Simulation summary

Calculations on the (010) surface of TiMo3 [Cmmm] (9.0 Å film) with HSE yield a calculated band gap of 0.00 eV.
Calculations on tetragonal Pd₆ZrSb [P4/mmm, No. 123] with HSE yield a calculated band gap of 0.00 eV.
With r2SCAN+SOC, we obtain for a (100) slab of orthorhombic SnGa₂ZnSr [Imm2, No. 44] (6.7 Å thick) a calculated band gap of 0.00 eV.
With HSE, we obtain for a film with its surfaces parallel to the (110) planes of BiFr₃ (thickness ~10 Å, Na replacing the outermost Fr atoms) a calculated band gap of 0.00 eV.
Calculations on monoclinic ordered PbSi₂.₅Ge₁.₅O₉ [Pm, No. 6] with BEEF-vdW yield a calculated band gap of 3.26 eV.
Calculations on the (100) surface of Pd3Se [Cmcm] (3.8 Å film) with r²SCAN yield a calculated band gap of 0.00 eV.
With BEEF-vdW, we obtain for monoclinic ordered TaNbSe₁.₅S₁.₅ [Pm, No. 6] a calculated band gap of 0.00 eV.
Calculations on the (0001) surface of AcAt3 [P63/m] (7.4 Å film) with HSE yield a calculated band gap of 2.87 eV.
With HSE, we obtain for a (10-10) slab of hexagonal CuNiSr₂ [P6₃/mmc, No. 194] (3.6 Å thick) a calculated band gap of 0.00 eV.
With HSE, we obtain for a film with its surfaces parallel to the (100) planes of PtTi₂ (thickness ~8 Å, Rh replacing the outermost Pt atoms) a calculated band gap of 0.00 eV.
Calculations on orthorhombic ordered HgS₀.₇₅Te₀.₂₅ [Pmn2₁, No. 31] with HSE12 yield a calculated band gap of 0.54 eV.
With HSE, we obtain for a (11-20) slab of trigonal Bi₂CaO₆ [P-31m, No. 162] (5.5 Å thick) a calculated band gap of 2.45 eV.
Calculations on orthorhombic Sn₈C₄AsPSe₂ [Imm2, No. 44] with HSE yield a calculated band gap of 0.00 eV.
In the lab, bulk ZnSnO3 (R-3) shows an optical gap of 3.7 eV (at an unstated temperature, by optical absorption). With HSE, we obtain for a (010) slab of orthorhombic zinc tin trioxide (ZnSnO₃) [Pnc2, No. 30] (3.9 Å thick) a calculated band gap of 2.34 eV.
With r²SCAN, we obtain for a freestanding sheet of monoclinic VHf₃Se₆Te₂ [Pm, No. 6] (1-layer-thick film) a calculated band gap of 0.00 eV.
Calculations on a (100) slab of monoclinic Cu₈Au₂Si [C2/m, No. 12] (19.0 Å thick) with HISS yield a calculated band gap of 0.00 eV.